| compound | space group | system | functional | volume [Å³ per atom] | observed |
|---|---|---|---|---|---|
| SbN₉ | R3̄, #148 | under an applied pressure of 6 GPa | r2SCAN+D3(BJ) | 12.0 | - |
| TaWCo6 | P4/mmm | - | r2SCAN | 11.5 | - |
| hexagonal close-packed palladium | - | - | LDA | 14.3 | Pd (Fm-3m): volume 14.75 Å³/atom (diffraction) |
| Cs₂AcLaSeS₃ | Pm, #6 | - | HSE06 | 34.8 | - |